Calculated properties

Within HSE06 hybrid DFT, HfCu2Na2Te4 in C2/m, monoclinic is found to have a volume of 26.0 Å³/atom.
MnTe2 in P-3m1, trigonal was studied in LDA (VWN), where its density of states within about 0.2 eV of the Fermi level equals 0.723 states/eV per atom, its mean Fermi velocity equals 3.710 10⁵ m/s, its spin polarisation near the Fermi level equals -2.91 % and its largest spin moment on one atom equals 2.905 μB. Experimentally, MnTe2 (pyrite, Pa-3) has an ordered moment of 5 μB (for Mn).
Within r2SCAN meta-GGA, Cd2PbRb2Te4 in C2/m, monoclinic is found to have a volume of 37.5 Å³/atom.
Cd2Au2Ba3As4 in P-3m1, trigonal was studied in HSE06 hybrid DFT, where its lowest optical phonon at the zone centre (negative if imaginary) equals 33.55 cm⁻¹.
Within DFT (PBEsol), CrV3Zr4Ge4 in C2/m, monoclinic (under an applied pressure of 5 GPa) (remark: without LO-TO splitting) is found to have a highest zone-center phonon frequency of 326 cm-1.
Within r2SCAN meta-GGA, Ga4In2As3Sb3 in P3m1, trigonal is found to have a formation energy of -0.31 eV/atom.
Sn3Co6Zr2Hf in Immm, orthorhombic was studied in DFT (PBEsol), where its formation energy equals -0.43 eV/atom.
Ga2Zn4Eu5Ca in I4/mmm, tetragonal was studied in DFT (PBEsol), where its density equals 6.870 g/cm³, its mean distance to the nearest neighbour equals 3.152 Å, its lattice constant a equals 5.164 Å, its lattice constant c equals 21.77 Å, its mean distance from Ca to its 8 nearest neighbours equals 3.155 Å and its mean distance from Eu to its 8 nearest neighbours equals 3.156 Å.
Ag2ZnSiS4 in Pc (-2% uniaxial strain along [001]) was studied in v2-sregTM, where its calculated smallest direct gap equals 2.078 eV. Measurements on unstrained Ag2ZnSiS4 (Pc) find an optical gap of 3.28 eV (at an unstated temperature, by diffuse reflectance spectroscopy).
ZnTiZr in P4/mmm, tetragonal was studied in r2SCAN meta-GGA, where its resistivity times mean free path, ρλ (along c) equals 19.66 10⁻¹⁶ Ω m².
Within r2SCAN meta-GGA, RbO2Cl in Cmcm, orthorhombic is found to have a static dielectric constant of 5.5.
ordered Mg0.25Hg0.25Zn0.5Te in P3m1, trigonal was studied in DFT (PBEsol) (remark: doubtful: two programs disagree under PBEsol), where its mean lattice thermal conductivity at 300 K equals 2.429 W/(m K), its lattice thermal conductivity across the c axis at 300 K equals 2.970 W/(m K), its lattice thermal conductivity along the c axis at 300 K equals 1.347 W/(m K) and its mean lattice thermal conductivity at 300 K with a single isotope of each element equals 2.475 W/(m K).